Compound	Space group	Case	expt.	Theory	Remark	Result
Pd5AgTe	P4/mmm	-	-	GAM	-	density of states within about 0.2 eV of the Fermi energy 0.470 states/eV per atom
Mo2NbTa3C6	P3m1	-	-	DFT-HSE06	-	ΔE_f -0.43 eV per atom
Zn2Hg3MgS2Se4	P1	-	-	DFT (LDA)	-	mixing enthalpy with respect to Imm2 Mg2ZnSSe2 and Imm2 Hg2ZnSSe2 -2.191 meV per atom
HgNb2Cl6	C2/m	-	-	PBEsol+DMFT	-	largest long-lived d-shell local moment in the paramagnetic state 0.120 μB; largest equal-time local magnetic moment of any d shell 1.631 μB; quasiparticle mass enhancement 1.116
low cristobalite (SiO2)	-	+1% isotropic strain within the (100) plane	unstrained SiO2 (P42/mnm): optical gap 8.75 eV (single crystal, 290 K, optical absorption threshold)	DFT-r2SCAN	-	computed lowest direct band-gap energy E_dir 6.293 eV
PdTa2	P4/nmm	2 GPa	-	DFT-PBEsol	-	computed band-gap energy 0.00 eV
Ru3WN4	Pmm2	-	-	PBEsol+DMFT	-	largest long-lived d-shell local moment in the paramagnetic state 0.183 μB; largest equal-time local magnetic moment of any d shell 1.595 μB; quasiparticle mass enhancement 1.185
ZnBaO2	P3_121	-3% strain along the [1-100] axis, no transverse cell relaxation	-	DFT-PBEsol	-	computed lowest direct band-gap energy E_dir 2.474 eV
ZnAg2SiS2Te2	C2	-	-	r2SCAN+SOC	-	reciprocal of the direction-averaged inverse hole effective mass 0.858 m₀
CuC2N3	Cmcm	-	highest zone-centre phonon 2294 cm⁻¹ (powder, Raman and infrared spectroscopy)	optB88-vdW	without LO-TO splitting	top zone-centre optical mode 2307 cm^-1
Ir4Ni	R-3m	-	-	DFT-r2SCAN	-	lattice constant a 2.699 angstrom; c-axis length 32.28 angstrom; crystallographic density D_x 20.25 g cm⁻³; avg. NN distance r_NN 2.621 angstrom; minimum first-shell coordination distance d_min of Ir 2.568 angstrom; largest Ir–ligand distance in the first coordination shell 2.720 angstrom
CdZnRb2OSe2	Cm	-	-	DFT-PBEsol	-	longitudinal sound velocity v_l (polycrystalline) 3.152 km s⁻¹; aggregate shear-wave velocity V_S 1.792 km s⁻¹; elastic-constant Debye temperature T_D 202.9 K
Ti3MoC2Si2	Pmm2	-	-	SevenNet-l3i5 (machine-learned potential)	without LO-TO splitting	top zone-centre optical mode 719 cm^-1
Ga2MgSiO6	R3	-	-	WC	-	ΔE_f -2.37 eV per atom
HfYSb	I4/mmm	-	-	DFT-HSE06	-	mean atomic volume 24.9 Å^3/atom
NbSn2	I4/mmm	-	NbSn2 (Fddd): volume 22.19 Å³/atom (diffraction)	DFT-r2SCAN	-	mean atomic volume 20.7 Å^3/atom